* BOF (Iba2): r2SCAN+D4 E$_f$ -2.8 eV per atom [experiment: B3O3F3 (phase not stated): formation enthalpy = -2454 kJ/mol (298.15 K, solution calorimetry)]
* Nb$_3$Si$_3$Ti$_2$ (P6$_3$/mcm, hexagonal): DFT-r2SCAN E$_f$ -0.7 eV per atom
* CFMgO$_3$Rb (P$\bar{6}$2m, hexagonal): DFT-r2SCAN E$_f$ -2.4 eV per atom
* BPaPd$_3$ (Pm$\bar{3}$m, cubic), no spin: DFT-r2SCAN E$_f$ -0.3 eV per atom
* F$_4$LaO$_2$Ta (P2$_1$/m, monoclinic): r2SCAN+rVV10 E$_f$ -3.9 eV per atom
* AgBr$_2$K (P2/m, monoclinic): r2SCAN+rVV10 E$_f$ -1.1 eV per atom
* Ga$_3$Hf$_3$Nb$_2$ (P6$_3$/mcm, hexagonal): DFT-r2SCAN E$_f$ -0.5 eV per atom
* CuScSe$_2$ (P3m1, trigonal): DFT-r2SCAN E$_f$ -1.3 eV per atom
* GeI$_2$ (germanium diiodide) (R$\bar{3}$m, rhombohedral): rev-vdW-DF2 E$_f$ -0.3 eV per atom [experiment: GeI2 (P-3m1): formation enthalpy = -77.83 kJ/mol (powder, 298 K, solution calorimetry)]
* UFe2Si2 (I4/mmm), no spin: DFT-r2SCAN E$_f$ -0.3 eV per atom
* As$_2$Cu$_2$Zr (Cmcm, orthorhombic): DFT-r2SCAN E$_f$ -0.5 eV per atom
* Ba$_2$IrO$_6$Ta (Fm$\bar{3}$m, cubic): DFT-r2SCAN E$_f$ -2.7 eV per atom
* AcPd2Ga2 (I4/mmm): DFT-r2SCAN E$_f$ -0.8 eV per atom
* Br$_6$HfLi$_2$ (P$\bar{3}$1m, trigonal): r2SCAN+rVV10 E$_f$ -1.6 eV per atom
* BiLuO$_4$ (Cmmm, orthorhombic): r2SCAN+rVV10 E$_f$ -2.2 eV per atom
* B$_2$MoP$_4$ (R3m, rhombohedral): DFT-r2SCAN E$_f$ -0.5 eV per atom
* OPPa (P4/nmm, tetragonal): DFT-r2SCAN E$_f$ -2.5 eV per atom
* O$_6$UW (Amm2, orthorhombic): r2SCAN+D4 E$_f$ -2.7 eV per atom
* GaOCl (gallium oxychloride) (P4/nmm, tetragonal): r2SCAN+rVV10 E$_f$ -1.7 eV per atom
* Al$_2$Ba (Fd$\bar{3}$m, cubic): DFT-r2SCAN E$_f$ -0.2 eV per atom
* NaMgF$_3$ (sodium magnesium fluoride) (Pnma, orthorhombic): DFT-r2SCAN E$_f$ -3.5 eV per atom [experiment: formation enthalpy = -1702 kJ/mol, or -3.527 eV/atom (powder, 298 K, precipitation calorimetry)]
* GeNa$_2$O$_6$Te (R3, rhombohedral): DFT-r2SCAN E$_f$ -1.7 eV per atom
* SrInS2F (Pmmn): r2SCAN+rVV10 E$_f$ -2.1 eV per atom
* AuIrLa$_2$ (Fm$\bar{3}$m, cubic): r2SCAN+rVV10 E$_f$ -0.7 eV per atom
* ErOs$_2$Ta (P4/mmm, tetragonal): DFT-PBEsol E$_f$ -0.3 eV per atom
* SrZrF$_6$ (strontium hexafluorozirconate) (R$\bar{3}$m, rhombohedral): DFT-r2SCAN E$_f$ -4.1 eV per atom
* C$_3$Hf$_2$W (C2/m, monoclinic): DFT-r2SCAN E$_f$ -0.7 eV per atom
* LiO$_4$RbW (I$\bar{4}$, tetragonal): DFT-r2SCAN E$_f$ -2.4 eV per atom
* AcCo$_2$Ge$_2$ (I4/mmm, tetragonal): DFT-r2SCAN E$_f$ -0.5 eV per atom
* EuHBr (europium hydride bromide) (P4/nmm, tetragonal): DFT-r2SCAN E$_f$ -1.6 eV per atom
* Hf$_2$NiPt$_5$ (P$\bar{6}$2m, hexagonal): DFT-r2SCAN E$_f$ -1.0 eV per atom
* Al$_3$Ba (Cmcm, orthorhombic): DFT-r2SCAN E$_f$ -0.3 eV per atom